{"compound": "V2C", "space_group": "Pbcn", "method": "r²SCAN+D3", "formation energy [eV/atom]": -0.56, "expt.": "V2C (phase not stated): formation enthalpy = -147.5 kJ/mol, or -0.5096 eV/atom (298 K)"}
{"compound": "Heusler Fe2MnSi", "method": "PET-OMat (a learned potential that was trained on PBE), at its own relaxed structure and not DFT's", "formation energy [eV/atom]": -0.34}
{"compound": "argyrodite Ag8GeS6", "method": "revTPSS", "remark": "it relaxed far from the starting structure", "lattice constant a [Å]": 15.131, "lattice constant b [Å]": 7.359, "lattice constant c [Å]": 10.408, "expt.": "a = 15.149, b = 7.476, c = 10.589 Å (diffraction, on the paper's own axes)"}
{"compound": "scheelite-type lithium gadolinium tetrafluoride", "method": "HSE06+D3", "formation energy [eV/atom]": -3.91}
{"compound": "calcium zinc oxysulfide", "space_group": "P63mc", "method": "r²SCAN+D3", "lattice constant a [Å]": 3.733, "lattice constant c [Å]": 11.254, "expt.": "a = 3.757 Å (hexagonal)"}
{"compound": "YCo3B2", "space_group": "P6/mmm", "method": "MS2", "lattice constant a [Å]": 5.032, "lattice constant c [Å]": 2.938, "expt.": "a = 5.02, c = 3.027 Å (polycrystal, X-ray diffraction)"}
{"compound": "hcp rhenium", "method": "r²SCAN+D4", "isotropic shear modulus [GPa]": 183, "isotropic Young's modulus [GPa]": 476, "isotropic Poisson's ratio": 0.301, "elastic constant C11 [GPa]": 664, "elastic constant C12 [GPa]": 303, "elastic constant C13 [GPa]": 233, "expt.": "shear modulus = 178.6 GPa, Young's modulus = 460 GPa (hcp, 293 K, in tension), Poisson's ratio = 0.26 (hcp), C11 = 612.6 GPa (single crystal, 298 K), C12 = 270 GPa (single crystal, 298 K, adiabatic), C13 = 206 GPa (single crystal, 298 K)"}
{"compound": "BaDy2CuO5", "space_group": "Pnma", "method": "revPBE", "volume [Å³/atom]": 14.4, "expt.": "volume = 13.81 Å³/atom (diffraction)"}